With PET-MAD-S 1.6 (machine-learned potential), we obtain for SnGe$_{2}$SeTe$_{2}$ (space group P3m1) an elastic stiffness coefficient c$_{44}$ of 29.78 GPa, a Voigt-Reuss-Hill Poisson ratio ν$_{VRH}$ of 0.205, a polycrystalline longitudinal sound velocity of 3.100 km/s, a polycrystalline transverse sound velocity of 1.889 km/s and a θ$_{D}$ from the mean sound velocity of 204.0 K.

With MS2, we obtain for a (1 1 0)-oriented surface of HfSnS$_{4}$ (space group Imma) (10.4 Å slab) (remark: doubtful: it includes the strain energy of another functional's geometry) a surface energy γ of 0.42 J m-2.

Calculations on a (0 0 1)-oriented surface of rock-salt AlN (10.1 Å slab) with r²SCAN yield a valence band maximum below the vacuum level of 4.93 eV. In experiments on AlN (P63mc), the ionisation energy is 9.5 eV (air-exposed epitaxial film, unchanged after sputter and anneal, synchrotron ARUPS).

Calculations on CrGaS2Br2 (space group Pmm2) with LDA yield a cell volume per atom of 21.6 Å^3/atom.

Calculations on ordered Sc$_{0.5}$Al$_{0.5}$BN$_{2}$ (space group Pm) with MACE-MPA-0 (machine-learned potential) (remark: doubtful: the cell and its end members may not have kept one structure) yield a mixing energy relative to AlBN$_{2}$ and ScBN$_{2}$ in the Pmc21 structure of 47.10 meV atom⁻¹.

Calculations on GaBSb2 (space group R3m) with GGA-PBE yield a DOS within ~0.4 eV of E$_{F}$ of 0.073 states/eV per atom.

Calculations on a neutral Ge-on-Si antisite in wurtzite SiGe (space group P63mc) (36-atom cell, Ge-rich) with r²SCAN yield a ΔE$_{f}$ of 0.05 eV.

Calculations on a (11$\bar{2}$0)-oriented surface of Sn$_{2}$SiGe$_{3}$ (space group P3m1) (H-capped slab of thickness 8.4 Å) with GGA-PBEsol yield a valence band maximum below the vacuum level of 4.52 eV.

With WC, we obtain for CoCuSi2 (space group Pmc21) a DOS within ~0.2 eV of E$_{F}$ of 0.304 states/eV per atom.

With GGA-PBE, we obtain for a neutral Ir vacancy in KIr4O8 (space group I4/m) (26-atom cell) a DOS within ~0.4 eV of E$_{F}$ of 0.562 states/eV per atom.

With LAK, we obtain for germanium at the aluminum position (Ge$_\text{Al}$) in C15 CaAl$_{2}$ (space group Fd$\bar{3}$m) (1 out of 16) a DOS within ~0.4 eV of E$_{F}$ of 0.435 states/eV per atom.

With r2SCAN+D4, we obtain for a (1 0 0)-oriented surface of SrCu$_{2}$O$_{3}$ (space group Pmmn) (6.0 Å slab) (remark: doubtful) a surface energy γ of 1.16 J m-2.

With GGA-PBEsol, we obtain for ordered Al$_{0.75}$Ga$_{0.25}$P$_{0.25}$As$_{0.75}$ (space group Pm) a computed E$_{gap}$ of 1.18 eV.

With PBE+D3(BJ), we obtain for a sheet of NbSeTe (space group P6$_{3}$mc) (2-layer) a cleaving energy of 0.63 J m-2.

Calculations on a (11$\bar{2}$0)-oriented surface of Li$_{5}$NCl$_{2}$ (space group R$\bar{3}$m) (5.4 Å slab) with r2SCAN+D3(BJ) yield a valence band maximum below the vacuum level of 3.15 eV.

Calculations on a neutral S-on-Sn antisite in PbSnSSe (space group R3m) (28-atom cell, from the pure elements) with SCAN (remark: doubtful: it includes the strain energy of another functional's geometry) yield a ΔE$_{f}$ of 1.84 eV.

With GGA-PBEsol, we obtain for body-centered cubic Ba a Voigt-Reuss-Hill Poisson ratio ν$_{VRH}$ of 0.222. Measurements on it find a Poisson's ratio of 0.28 (bcc).

Calculations on ordered Hf$_{0.5}$Ti$_{0.5}$O$_{2}$ (space group C2/m) with RPBE yield a ΔH$_{f}$ of -3.16 eV atom⁻¹. Experiment gives HfTiO4 (orthorhombic alpha-PbO2 type, disordered, Pbcn) a formation enthalpy of -2034 kJ/mol (powder, 298 K, oxide-melt solution calorimetry with tabulated oxide enthalpies).

With r²SCAN, we obtain for a (11$\bar{2}$0)-oriented surface of ordered In$_{0.4}$Ga$_{0.6}$P$_{0.2}$As$_{0.8}$ (space group R3m) (6.1 Å slab) a surface energy γ of 0.69 J m-2.

With vdW-DF-cx, we obtain for the (001) surface of CoGa2 (space group P4/mmm) (17.1 Å film) a DOS within ~0.2 eV of E$_{F}$ of 0.570 states/eV per atom.

With rSCAN, we obtain for ordered In$_{0.5}$Ga$_{0.5}$Te (space group P$\bar{6}$m2) a conduction-band effective mass of 0.27 m_e.

Calculations on a neutral hydrogen interstitial (H$_\text{i}$) in MnSe (space group R$\bar{3}$m) (28-atom host supercell, Se-rich regime) with GGA-PBEsol yield a ΔE$_{f}$ of 1.21 eV.

With GGA-PBEsol, we obtain for a (11$\bar{2}$0)-oriented surface of ordered Ga$_{0.5}$Al$_{0.5}$Sb (space group P3m1) (6.6 Å slab) an electron affinity (EA) of 4.56 eV.

Calculations on TaCl2I2 (space group Immm) with rev-vdW-DF2 yield a computed largest energy gap near the Fermi level of 1.014 eV and a computed ε(lowest unoccupied) − ε(highest occupied) of 1.014 eV.

With GGA-PBEsol, we obtain for a neutral vacant yttrium site (Va$_\text{Y}$) in YScAlN$_{3}$ (space group P3m1) (calculated in a cell of 24 atoms) an average outward displacement of the defect's nearest neighbors of 0.108 Å and a maximum host-atom displacement of 0.127 Å.

Calculations on a (0001)-oriented surface of alpha-quartz SiO$_{2}$ (space group P3$_{1}$21) (10.9 Å slab) with GGA-PBE (remark: doubtful: it includes the strain energy of another functional's geometry) yield a surface energy γ of 2.19 J m-2. Experimentally, SiO2 (quartz, P3121) has a mean surface energy of 0.78 J/m² (powder).

Calculations on Li$_{2}$MgAg$_{3}$ (space group P$\bar{3}$m1) with GGA-PBEsol (remark: doubtful: it includes the strain energy of another functional's geometry) yield a mixing energy relative to MgAg and LiAg in the Pm$\bar{3}$m structure of 1.848 meV atom⁻¹.

Calculations on a sheet of MoSSe (space group P$\bar{3}$m1) (1 ML) with PBE+D3(BJ) yield a mean nearest-neighbour (NN) spacing of 2.447 Å, a thickness between the outermost atoms of 3.245 Å and an a-axis length of 3.216 Å.

Calculations on a (1 0 0)-oriented surface of NbAs (space group I4$_{1}$md) (8.6 Å slab) with rSCAN yield a WF of 4.77 eV.

With GGA-PBE, we obtain for sulfur at the nitrogen position (S$_\text{N}$) (site 1 of 2) in β-Ge$_{3}$N$_{4}$ (space group P6$_{3}$/m) (1 out of 16) a substitution energy E$_{sub}$ of 2.60 eV.

With HSE06, we obtain for a sheet of ordered W$_{0.5}$Mo$_{0.5}$S$_{1.5}$Te$_{0.5}$ (remark: doubtful) an electron affinity (EA) of 4.29 eV.

Calculations on the (100) surface of ScCo2Si2 (space group I4/mmm) (5.6 Å film) with LDA yield a WF of 4.70 eV.